Computed values

Task: estimate the BEEF-vdW result for Ga$_{5}$CoHf (P4/mmm, tetragonal).
Answer: atomic volume 16.3 Å³/atom

Task: estimate the HSE06 result for Ni$_{3}$VSe$_{4}$ (P$\bar{4}$2m, tetragonal) (+2% equibiaxial strain in (001)).
Answer: atomic volume 19.4 Å³/atom

Q: What does optB88-vdW give for WMo3 (Fm-3m) (at 5 GPa)?
A: The atomic volume is 15.7 Å³/atom.

Task: estimate the SevenNet-l3i5 (machine-learned potential) result for Sn$_{4}$Ni$_{3}$ (C2/m, monoclinic).
Answer: atomic volume 18.2 Å³/atom
Experimentally, it has a volume of 17.86 Å³/atom (diffraction).

Task: estimate the rSCAN result for NbTiN (P4/nmm, tetragonal).
Answer: atomic volume 12.8 Å³/atom

Task: estimate the r2SCAN result for NbTiSc$_{2}$Ge$_{2}$ (P$\bar{4}$m2, tetragonal) (+3% equibiaxial strain in (001)).
Answer: atomic volume 19.6 Å³/atom

Q: What does rVV10 give for C$_{10}$H$_{10}$F$_{6}$BrN$_{2}$P (C2/m, monoclinic)?
A: The atomic volume is 11.6 Å³/atom.

Task: estimate the r2SCAN result for Mn3NbFe2 (P4/mmm).
Answer: atomic volume 13.9 Å³/atom

Q: What does PET-OMat-S+D3(BJ) (machine-learned potential) give for Rb2Sb2TeSe3 (P1)?
A: The atomic volume is 37.0 Å³/atom.

Q: What does PBEsol give for NiPdTi$_{2}$Si$_{4}$ (Pm, monoclinic) (-1.2% strain applied along the [010] axis)?
A: The atomic volume is 13.4 Å³/atom.

Q: What does optB88-vdW give for W$_{3}$MoSe$_{7}$Te (P3m1, trigonal)?
A: The atomic volume is 21.8 Å³/atom.

Task: estimate the r2SCAN result for ZrTiO4 (P2/c) (-1% biaxial strain in the (010) plane).
Answer: atomic volume 10.5 Å³/atom